Compound; Space group; Case; Theory; Result; measured
GaBNP(11-20) slab; P3m1; 4.8 Å film; HSE06 hybrid DFT; calculated lowest direct band-gap energy E_dir 2.294 eV; -
Ga3NPAs(100) slab; Imm2; 3.7 Å film; HSE06 hybrid DFT; calculated lowest direct band-gap energy E_dir 1.367 eV; -
AgKF6(11-20) slab; R-3m; 3.8 Å film; mBEEF; calculated lowest direct band-gap energy E_dir 2.289 eV; -
ZrTeS4; P2/m; -; optB86b-vdW; calculated lowest direct band-gap energy E_dir 1.127 eV; -
CuCs2BrCl6; I4/mmm; -; HSE06 hybrid DFT; calculated lowest direct band-gap energy E_dir 1.444 eV; -
PdKH(100) slab; Cmcm; 5.4 Å film; HISS+SOC; calculated lowest direct band-gap energy E_dir 2.111 eV; -
WSSe; Pmma; isolated sheet, 1 layer; HSE06+D3(BJ); "calculated lowest direct band-gap energy E_dir 2.133 eV; directional harmonic mean hole mass ⟨1/m_h*⟩⁻¹ 0.379 m₀"; WSSe (alloy, P63/mmc): optical gap 1.77 eV (1 layer, micro-photoluminescence peak)
CsIBr2 (cesium dibromoiodide); R-3m; (11-20) facet, 12.8 Å film; rev-vdW-DF2; calculated lowest direct band-gap energy E_dir 1.941 eV; -
HfGeSi2O8(100) slab; Cmm2; 9.2 Å film; HISS; calculated lowest direct band-gap energy E_dir 3.830 eV; -
HgAgRbTe2; C2/m; -; DFT (PBEsol); calculated lowest direct band-gap energy E_dir 0.163 eV; -
Al2O3; P63/mmc; (10-10) surface, 10.5 Å film; sX-LDA; calculated lowest direct band-gap energy E_dir 3.925 eV; bulk Al2O3 (α, R-3c): band gap 8.8 eV (direct)
AuCsSe3(100) slab; C2/c; 9.1 Å film; DFT-LDA; calculated lowest direct band-gap energy E_dir 1.317 eV; -
MgCa2Se3(100) slab; Immm; 4.0 Å film; HISS; calculated lowest direct band-gap energy E_dir 3.565 eV; -
BaHfS3 (barium hafnium sulfide); R-3c; -; HSE06 hybrid DFT; calculated lowest direct band-gap energy E_dir 1.995 eV; -
AlSc3N4(001) slab; Pmmn; 12.3 Å film; HSE06 hybrid DFT; calculated lowest direct band-gap energy E_dir 1.643 eV; -
Ag2SiAs2(110) slab; I-42d; 12.0 Å film; r2SCAN meta-GGA; calculated lowest direct band-gap energy E_dir 1.214 eV; -
CdK2Cs2P2; R-3m; -; HSE06 hybrid DFT; "calculated lowest direct band-gap energy E_dir 1.534 eV; directional harmonic mean hole mass ⟨1/m_h*⟩⁻¹ 1.389 m₀"; -
MoW4S7Se3; Cm; isolated sheet, 1 layer; HSE06+D3(BJ); calculated lowest direct band-gap energy E_dir 2.212 eV; -
In2S3 (indium sulfide); P21/m; (100) facet, 12.4 Å film; HISS; calculated lowest direct band-gap energy E_dir 2.524 eV; bulk In2S3 (β, I41/amd): smallest direct gap 2.03 eV (300 K, optical)
Pt2S3Se; C2/m; -; GLLB-SC; calculated lowest direct band-gap energy E_dir 1.702 eV; -
ThOI2; R3m; isolated sheet, 1 layer; HSE12; calculated lowest direct band-gap energy E_dir 2.865 eV; -
TiZr2HfO8; Imm2; -; r2SCAN meta-GGA; calculated lowest direct band-gap energy E_dir 3.100 eV; -
Ge3Si; I-42d; -; HSE06 hybrid DFT; calculated lowest direct band-gap energy E_dir 1.218 eV; -
MgS2; R-3m; (11-20) surface, 5.9 Å film; DFT-LDA; calculated lowest direct band-gap energy E_dir 1.183 eV; -
CdAs2 (cadmium diarsenide); P21/c; -; HSE12s; calculated lowest direct band-gap energy E_dir 0.622 eV; -
HgMgS2(010) slab; Pmc21; 21.0 Å film; TASK; calculated lowest direct band-gap energy E_dir 2.404 eV; -
CaBa2S3(100) slab; Immm; 8.6 Å film; N12-SX; calculated lowest direct band-gap energy E_dir 3.093 eV; -
NaAsS2(001) slab; C2/c; 13.7 Å film; HSE06 hybrid DFT; calculated lowest direct band-gap energy E_dir 1.949 eV; bulk NaAsS2 (P21/c): band gap 2.23 eV
PbSn2S3; P-3m1; (11-20) surface, 4.1 Å film; HSE06 hybrid DFT; calculated lowest direct band-gap energy E_dir 2.213 eV; -
MoWSe2Te2; Cm; isolated sheet, 2 layers; optB88-vdW; calculated lowest direct band-gap energy E_dir 1.100 eV; -
Ga2InPSb2(010) slab; Cm; 6.4 Å film; DFT-LDA; calculated lowest direct band-gap energy E_dir 0.664 eV; -
AlIn2N2As(100) slab; Imm2; 7.3 Å film; r2SCAN+SOC; calculated lowest direct band-gap energy E_dir 1.185 eV; -